NaLa2TlSe4 [P2/m] | DFT-PBEsol | volume 30 Å³ per atom
Nb2O5 [P21/m] | HSE06+D3 | volume 13 Å³ per atom [measured: Nb2O5 (C2/c): volume = 11.91 Å³/atom (diffraction)]
Co3Si [Pmmn] | PET-OMat-S (machine-learned potential) | volume 11 Å³ per atom
Co [P6/mmm] | PET-OMat-S (machine-learned potential) | volume 11 Å³ per atom [measured: Co (Fm-3m): volume = 11.17 Å³/atom (diffraction)]